First-principles data

According to rVV10, trigonal GeScSb<sub>3</sub>S<sub>7</sub> (#156) has a volume of 24 Å^3/atom.
In the lab, unstrained MoN (P63mc) shows a volume of 10.01 Å³/atom (diffraction). According to r2SCAN, NiAs-type MoN (#194) (+0.75% biaxial strain in the (11-20) plane) has a volume of 10 Å^3/atom.